First-principles data

With WC, we obtain for zinc-blende mercury selenide (-1% biaxial strain in the (111) plane) a mean atomic volume of 28.8 Å^3/atom. When unstrained HgSe (F-43m) is measured, the volume is 27.98 Å³/atom (diffraction).